Formula & Space group & System & Functional & Remark & Atomic volume [Å^3/atom] & measured \\
\hline
SnCN₂ & #166 & - & PET-OMAD-S (machine-learned potential) & - & 16.1 & - \\
ordered BiSe₁.₅S₀.₅ & #8 & - & SevenNet-0+D3(BJ) (machine-learned potential) & - & 25.5 & - \\
ordered HgSe₀.₇₅Te₀.₂₅ & #160 & - & DFT (PBEsol) & - & 30.3 & - \\
Al₂W₂O₇ & #12 & under 5 GPa & HSE03 & doubtful: it relaxed to a cell whose proportions differ from the given one's by over 8% & 10.4 & - \\
Sb₂Se₂Te & #166 & under 2 GPa & PBEsol+D3(BJ) & - & 26.2 & Sb2Se2Te (R3m) at ambient pressure: volume = 28.79 Å³/atom (diffraction) \\
Pb2SnSiSb4 & I-4 & at 3 GPa & HSE06 hybrid DFT & - & 26.4 & - \\
Ca₂Ag₂PbSn₃ & #8 & under 0.5 GPa & DFT (PBEsol) & - & 24.6 & - \\
C₂H₆Hg & #14 & under 1 GPa & PET-OMat-S+D3(BJ) (machine-learned potential) & - & 9.8 & - \\
CaAs & #225 & - & DFT-LDA & - & 25.0 & CaAs (P-62m): volume = 26.39 Å³/atom (diffraction) \\
Ag3Mn3VS8 & R-3m & - & SevenNet-l3i5 (machine-learned potential) & - & 18.8 & - \\
Sr₄Pd₈Bi₃Sb & #42 & ε_biax = -1.5% in the (010) plane & PET-OMAD-S (machine-learned potential) & - & 23.3 & - \\
CO₂ & #166 & under 1.5 GPa & PBEsol+D4 & - & 12.8 & CO2 (Pa-3) at ambient pressure: volume = 14.82 Å³/atom (150 K, diffraction) \\
Cs₂RbAgF₆ & #225 & - & MS-B86bl & - & 22.9 & - \\
Nb6MoPd & I4/mmm & -0.5% biaxial strain in the (110) plane & r2SCAN meta-GGA & - & 17.2 & - \\
HfPdPb & F-43m & - & SOGGA11-X & - & 22.0 & - \\
Ag₂TiGaO₄ & #12 & - & DFT (PBEsol) & - & 12.1 & - \\